| Crystal | Symmetry | Case | lab value | Theory | Remark | Result |
|---|---|---|---|---|---|---|
| alpha-diplatinum silicide | - | +1.2% [100] uniaxial strain | unstrained Pt2Si (ZrH2 type, I4/mmm): a = 3.93, c = 5.92 Å; unstrained Pt2Si (α, ZrH2 type, I4/mmm): density 15.196 g/cm³ (at 34 at.% Si, X-ray density) | PBEsol | - | c lattice constant 5.923 Å; volumetric mass density 15.10 g/cc; mean nearest-neighbour (NN) spacing 2.455 Å; shortest center-to-vertex distance in the Pt coordination polyhedron 2.455 Å; longest Pt bond length in the first coordination shell 2.975 Å; average strain perpendicular to the loading direction -0.486 % |
| Ga₂AlN₃ (gallium aluminum nitride) | P3m1, No. 156 | (10-10) plane strained biaxially by +1.2% | - | PBE | - | c lattice constant 15.71 Å; volumetric mass density 4.982 g/cc; mean nearest-neighbour (NN) spacing 1.944 Å; shortest center-to-vertex distance in the Ga coordination polyhedron 1.958 Å; longest Ga bond length in the first coordination shell 2.003 Å; relative change in the (10-10) interplanar spacing -0.691 % |
| PtNi₃Ge₄ (platinum nickel germanide) | R3, No. 146 | - | - | PBEsol | doubtful | c lattice constant 7.862 Å |
| VW₄Si₁₀ (vanadium tungsten silicide) | I4/mmm, No. 139 | (100) plane strained biaxially by +2% | - | PBE | - | c lattice constant 40.08 Å; volumetric mass density 8.510 g/cc; mean nearest-neighbour (NN) spacing 2.616 Å; shortest center-to-vertex distance in the Si coordination polyhedron 2.533 Å; longest Si bond length in the first coordination shell 2.735 Å; relative change in the (100) interplanar spacing -1.258 % |
| ordered W₀.₂₅Mo₀.₇₅O₃ | Pm, No. 6 | (001) plane strained biaxially by -2.4% | - | rVV10 | doubtful | c lattice constant 14.74 Å |
| Pb3ZrTi2O9 | P4mm | - | - | PBE | doubtful | c lattice constant 14.13 Å |
| Pb₂FeNbO₆ (lead iron niobium oxide) | P4/mmm, No. 123 | (100) plane strained biaxially by -0.75% | unstrained PbNb0.5Fe0.5O3 (alloy, rhombohedral perovskite, R3m): density 8.47 g/cm³ (ceramic, 298 K, X-ray density, X-ray diffraction) | PBEsol | - | c lattice constant 7.848 Å; volumetric mass density 8.942 g/cc; mean nearest-neighbour (NN) spacing 2.095 Å; shortest center-to-vertex distance in the O coordination polyhedron 1.957 Å; longest O bond length in the first coordination shell 1.987 Å; relative change in the (100) interplanar spacing 0.533 % |
| AlAuSTe | R3m, No. 160 | - | - | PBE | doubtful | c lattice constant 20.81 Å |
| Cs2SnCdI6 | P4/m | -0.75% biaxial strain in the (100) plane | - | PBE | - | c lattice constant 6.305 Å; volumetric mass density 4.556 g/cc; mean nearest-neighbour (NN) spacing 3.234 Å; shortest center-to-vertex distance in the Sn coordination polyhedron 3.153 Å; longest Sn bond length in the first coordination shell 3.165 Å; relative change in the (100) interplanar spacing 0.844 % |
| LaYO₃ (lanthanum yttrium oxide) | P3m1, No. 156 | (10-10) plane strained biaxially by +4.5% | - | r2SCAN | - | c lattice constant 6.261 Å; volumetric mass density 5.867 g/cc; mean nearest-neighbour (NN) spacing 2.299 Å; shortest center-to-vertex distance in the Y coordination polyhedron 2.240 Å; longest Y bond length in the first coordination shell 2.263 Å; relative change in the (10-10) interplanar spacing -4.477 % |
| SnO₂ (tin dioxide) | P6₃mc, No. 186 | (0001) plane strained biaxially by +4.5% | - | PBE+D3(BJ) | doubtful | c lattice constant 8.086 Å |
| MgCaO₂ (magnesium calcium oxide) | R-3m, No. 166 | (11-20) plane strained biaxially by -2% | - | PBEsol | - | c lattice constant 15.31 Å; volumetric mass density 3.597 g/cc; mean nearest-neighbour (NN) spacing 2.167 Å; shortest center-to-vertex distance in the O coordination polyhedron 2.124 Å; longest O bond length in the first coordination shell 2.312 Å; relative change in the (11-20) interplanar spacing 1.323 % |
| SrPbTi₂O₆ (strontium lead titanium oxide) | I4mm, No. 107 | -0.75% [100] uniaxial strain | - | PBE | - | c lattice constant 9.020 Å; volumetric mass density 6.031 g/cc; mean nearest-neighbour (NN) spacing 2.003 Å; shortest center-to-vertex distance in the O coordination polyhedron 1.767 Å; longest O bond length in the first coordination shell 1.975 Å; average strain perpendicular to the loading direction 1.411 % |
| HgZnSe2 | P3m1 | -1.6% biaxial strain in the (10-10) plane | - | r2SCAN | - | c lattice constant 6.819 Å; volumetric mass density 6.862 g/cc; mean nearest-neighbour (NN) spacing 2.497 Å; shortest center-to-vertex distance in the Se coordination polyhedron 2.433 Å; longest Se bond length in the first coordination shell 2.636 Å; relative change in the (10-10) interplanar spacing 1.761 % |
| Pt-Ni-Cu-Al compound PtNi₃Cu₂Al₄ | P3m1, No. 156 | (10-10) plane strained biaxially by +1% | - | PBEsol | - | c lattice constant 9.908 Å; volumetric mass density 7.313 g/cc; mean nearest-neighbour (NN) spacing 2.397 Å; shortest center-to-vertex distance in the Pt coordination polyhedron 2.530 Å; longest Pt bond length in the first coordination shell 2.790 Å; relative change in the (10-10) interplanar spacing -0.957 % |
| hexagonal-diamond germanium | P6₃/mmc, No. 194 | +2.4% [11-20] uniaxial strain | Ge (P63/mmc): a = 3.986, c = 6.577 Å (nanostructure, synchrotron X-ray diffraction); unstrained Ge (α, Fd-3m): density 5.32 g/cm³ | PBEsol | - | c lattice constant 6.585 Å; volumetric mass density 5.175 g/cc; mean nearest-neighbour (NN) spacing 2.462 Å; shortest center-to-vertex distance in the Ge coordination polyhedron 2.462 Å; longest Ge bond length in the first coordination shell 2.479 Å; average strain perpendicular to the loading direction -0.425 % |
| PbRuO₄ (lead ruthenium oxide) | P-42₁m, No. 113 | (100) plane strained biaxially by -3% | - | PBEsol | - | c lattice constant 6.446 Å; volumetric mass density 8.528 g/cc; mean nearest-neighbour (NN) spacing 1.963 Å; shortest center-to-vertex distance in the Ru coordination polyhedron 1.909 Å; longest Ru bond length in the first coordination shell 1.989 Å; relative change in the (100) interplanar spacing 3.742 % |
| YbH2 | Pnma | +2% uniaxial strain along [100] | YbH2 (Pnma): a = 5.875, b = 3.565, c = 6.781 Å (diffraction, on the paper's own axes); unstrained YbH2 (orthorhombic, Pnma): density 8.09 g/cm³ | PBEsol | - | c lattice constant 6.541 Å; volumetric mass density 8.943 g/cc; mean nearest-neighbour (NN) spacing 2.236 Å; shortest center-to-vertex distance in the Yb coordination polyhedron 2.174 Å; longest Yb bond length in the first coordination shell 2.500 Å; average strain perpendicular to the loading direction -0.362 % |
| wurtzite aluminum antimonide | - | (10-10) plane strained biaxially by +2% | unstrained AlSb (F-43m): density 4.26 g/cm³ (300 K) | PBE | - | c lattice constant 7.378 Å; volumetric mass density 3.972 g/cc; mean nearest-neighbour (NN) spacing 2.703 Å; shortest center-to-vertex distance in the Al coordination polyhedron 2.703 Å; longest Al bond length in the first coordination shell 2.747 Å; relative change in the (10-10) interplanar spacing -1.164 % |
| CaAgAs (calcium silver arsenide) | P6₃/mmc, No. 194 | +2% [11-20] uniaxial strain | - | r2SCAN | - | c lattice constant 7.773 Å; volumetric mass density 5.465 g/cc; mean nearest-neighbour (NN) spacing 2.782 Å; shortest center-to-vertex distance in the As coordination polyhedron 2.582 Å; longest As bond length in the first coordination shell 2.595 Å; average strain perpendicular to the loading direction -0.564 % |
| γ-TiAl | P4/mmm | +1% uniaxial strain along [100] | TiAl (tetragonal P4/mmm): a = 2.826, c = 4.074 Å (phase in multiphase Dy-doped Ti-Al alloy, XRD Rietveld refinement); unstrained TiAl (γ, P4/mmm): density 3.83 g/cm³ | PBEsol | - | c lattice constant 4.023 Å; volumetric mass density 3.917 g/cc; mean nearest-neighbour (NN) spacing 2.793 Å; shortest center-to-vertex distance in the Al coordination polyhedron 2.793 Å; longest Al bond length in the first coordination shell 2.827 Å; average strain perpendicular to the loading direction -0.273 % |
| Sr₃HfTi₂O₉ (strontium hafnium titanium oxide) | P4/mmm, No. 123 | (100) plane strained biaxially by -0.5% | - | r2SCAN | - | c lattice constant 11.83 Å; volumetric mass density 6.005 g/cc; mean nearest-neighbour (NN) spacing 2.121 Å; shortest center-to-vertex distance in the Hf coordination polyhedron 1.987 Å; longest Hf bond length in the first coordination shell 2.070 Å; relative change in the (100) interplanar spacing 0.270 % |
| ordered ZnSe₀.₅Te₀.₅ | P3m1, No. 156 | (10-10) plane strained biaxially by +1% | - | PBE | - | c lattice constant 6.984 Å; volumetric mass density 5.207 g/cc; mean nearest-neighbour (NN) spacing 2.545 Å; shortest center-to-vertex distance in the Te coordination polyhedron 2.632 Å; longest Te bond length in the first coordination shell 2.696 Å; relative change in the (10-10) interplanar spacing -0.734 % |
| chalcopyrite silver aluminum selenide | - | (100) plane strained biaxially by -4.5% | unstrained AgAlSe2 (chalcopyrite, I-42d): a = 5.968, c = 10.77 Å (298 K), density 5.07 g/cm³ (X-ray) | PBE | - | c lattice constant 10.62 Å; volumetric mass density 4.992 g/cc; mean nearest-neighbour (NN) spacing 2.464 Å; shortest center-to-vertex distance in the Ag coordination polyhedron 2.652 Å; longest Ag bond length in the first coordination shell 2.666 Å; relative change in the (100) interplanar spacing 5.676 % |